{"compound": "Ni-Cu-Al compound NiCuAl3", "space_group": "P3m1", "system": "cobalt at the nickel position, 16.7% Co doping", "method": "DFT-PBE", "remark": "doubtful: the k-mesh, or the interpolation on it, may be too coarse", "electronic DOS in a window of about ±0.4 eV centered on the Fermi energy [states/eV per atom]": 0.214}
{"compound": "thortveitite-type Mg2As2O7", "space_group": "C2/m", "system": "neutral interstitial hydrogen, 33 atoms per supercell", "method": "DFT-r2SCAN", "total magnetization of the cell [Bohr magnetons]": 1, "maximum spin magnetic moment on a single atom [Bohr magnetons]": 0.342}
{"compound": "ordered Zr0.5Ti0.5O2", "space_group": "P21/m", "system": "(010) face, 3.8 Å thick", "method": "DFT-PBEsol", "ionization potential (IP) [eV]": 7.60}
{"compound": "La2Zr2O7", "space_group": "Fd-3m", "method": "DFT-PBE", "electron band mass [mₑ]": 1.03}
{"compound": "titanium niobium nitride TiNbN2", "space_group": "P-6m2", "system": "(11-20) face, 5.9 Å thick", "method": "PW91", "electronic DOS in a window of about ±0.2 eV centered on the Fermi energy [states/eV per atom]": 0.629}
{"compound": "YInTeSe", "space_group": "R3m", "system": "(11-20) surface, 4.2 Å film", "method": "DFT (LDA)", "ionization potential (IP) [eV]": 5.13}
{"compound": "GeO2", "system": "(001)-oriented film, about 11 Å thick, with sulfur in place of the outermost oxygen", "method": "PBE0@PBE", "theoretical electronic band gap [eV]": 3.54}
{"compound": "tantalum tungsten nitride TaW2N3", "space_group": "P-6m2", "system": "(11-20) face, 5.8 Å thick", "method": "r²SCAN+SOC", "WF [eV]": 4.63}
{"compound": "ordered In0.5Ga0.5N", "space_group": "P-4m2", "system": "at a (001) biaxial strain of -0.5%, indices referred to the ordered structure's axes", "method": "DFT-HSE06", "theoretical widest band gap in the vicinity of the Fermi level [eV]": 1.406, "theoretical energy separation between the highest filled and lowest empty states [eV]": 1.406, "expt.": "In0.5Ga0.5N (alloy, wurtzite, P63mc): band gap 1.75 eV (film, 295 K, optical absorption)"}
{"compound": "SiO2", "space_group": "Pna21", "method": "DFT-r2SCAN", "remark": "doubtful: it includes the strain energy of another functional's geometry", "formation energy per atom [eV per atom]": -3.05, "expt.": "SiO2 (phase not stated): formation enthalpy -910.9 kJ/mol (298 K)"}
{"compound": "In2GaAlAs4", "space_group": "Cm", "system": "(010) surface, 10.5 Å film", "method": "LAK", "remark": "doubtful: it includes the strain energy of another functional's geometry", "γ_surf [J m⁻²]": 0.65}
{"compound": "ordered Sn0.25Si0.25Ge0.5", "space_group": "R3m", "method": "LAK", "electronic DOS in a window of about ±0.4 eV centered on the Fermi energy [states/eV per atom]": 0.039}
{"compound": "lutetium gallium oxide LuGaO3", "space_group": "R3c", "method": "DFT-PBEsol", "density [g/cm³]": 8.759, "average nearest-neighbor distance [Å]": 1.982, "lattice constant a [Å]": 5.307, "cell parameter along the c axis [Å]": 13.65, "average distance from Ga to its 6 nearest neighbors [Å]": 2.014, "expt.": "LuGaO3 (phase not stated): density 8.8 g/cm³"}
{"compound": "Li3AgCl3Br", "space_group": "I4mm", "system": "(100) face, 12.9 Å thick", "method": "DFT-PBEsol", "ionization potential (IP) [eV]": 5.79}
{"compound": "full-Heusler NbFe2Al", "system": "neutral niobium-on-aluminum antisite, relative to the pure elements, supercell of 32 atoms", "method": "LAK", "remark": "doubtful: it includes the strain energy of another functional's geometry", "formation enthalpy [eV]": 4.26}
{"compound": "chalcopyrite CdSnAs2", "system": "(110) face, 6.5 Å thick", "method": "PET-OMat-S (machine-learned potential)", "γ_surf [J m⁻²]": 0.46}
{"compound": "PtNiAl3", "space_group": "Cm", "system": "neutral Pt vacancy, under -0.5% of biaxial strain in the (11-20) plane, 30-atom cell", "method": "DFT-PBEsol", "electronic DOS in a window of about ±0.4 eV centered on the Fermi energy [states/eV per atom]": 0.275}
{"compound": "ordered WS1.5Te0.5", "space_group": "Pmc21", "system": "2D sheet, thickness of 2 layers", "method": "PBE+D3(BJ)", "remark": "doubtful", "ionization potential (IP) [eV]": 3.95}
{"compound": "WS2", "system": "neutral S vacancy in a sheet, 36-atom cell", "method": "HSEsol", "theoretical widest band gap in the vicinity of the Fermi level [eV]": 1.996, "theoretical energy separation between the highest filled and lowest empty states [eV]": 1.996}
{"compound": "ordered Si2.5Ge1.5C", "space_group": "I-4m2", "system": "(100) face, 3.6 Å thick", "method": "optB88-vdW", "WF [eV]": 4.49}
{"compound": "hafnium tin sulfide HfSnS4", "space_group": "Imma", "system": "bromine at the sulfur position (next to 2 Hf and 1 Sn), 1 in every 16 substituted", "method": "DFT-r2SCAN", "substitutional energy [eV]": -0.46}
{"compound": "ordered InGa0.5Al0.5O3", "space_group": "R-3", "method": "DFT-PBE", "electron band mass [mₑ]": 0.23}
{"compound": "TeSe", "space_group": "C2", "method": "r²SCAN+D4", "remark": "doubtful: it includes the strain energy of another functional's geometry", "ΔE_mix vs. P3121 Te and P3121 Se [meV atom⁻¹]": -22.10}
{"compound": "Sc2CN", "space_group": "P4/mmm", "method": "DFT-PBE", "density [g/cm³]": 3.967, "average nearest-neighbor distance [Å]": 2.294, "average distance from N to its 6 nearest neighbors [Å]": 2.298, "average distance from C to its 6 nearest neighbors [Å]": 2.298}
{"compound": "manganese iridium silicide MnIr3Si4", "space_group": "R3", "method": "RPBE", "electronic DOS in a window of about ±0.4 eV centered on the Fermi energy [states/eV per atom]": 0.436, "spin polarisation in the vicinity of the Fermi level [%]": -43.19, "maximum spin magnetic moment on a single atom [Bohr magnetons]": 1.720}
{"compound": "NiAs-type NiBi", "system": "(10-10) face, 10.9 Å thick", "method": "DFT-PBE", "γ_surf [J m⁻²]": 0.67}
{"compound": "barium strontium bismuth chloride BaSrBiCl", "space_group": "P4/mmm", "method": "PBE+D3(BJ)", "remark": "doubtful: it includes the strain energy of another functional's geometry", "formation energy per atom [eV per atom]": -1.55}
{"compound": "Th-Rh-Al compound ThRhAl", "space_group": "P-62m", "method": "DFT (LDA)", "remark": "doubtful: it includes the strain energy of another functional's geometry", "formation energy per atom [eV per atom]": -0.87}
{"compound": "rock salt PbS", "method": "DFT-PBEsol", "remark": "doubtful: the gap is so narrow that the bands may be crossed or inverted", "theoretical smallest direct gap [eV]": 0.036, "expt.": "smallest direct gap 0.41 eV (rocksalt, 300 K)"}
{"compound": "ordered Hg0.5Zn0.5Te", "space_group": "R3m", "system": "(11-20) face, 11.3 Å thick", "method": "DFT-PBE", "γ_surf [J m⁻²]": 0.14}
{"compound": "ScVSi4", "space_group": "F222", "method": "MACE-MPA-0 (machine-learned potential)", "incompressibility [GPa]": 141}
{"compound": "yttrium scandium indium nitride YScInN3", "space_group": "I4mm", "method": "SevenNet-l3i5 (machine-learned potential)", "volume [Å3/atom]": 13.2}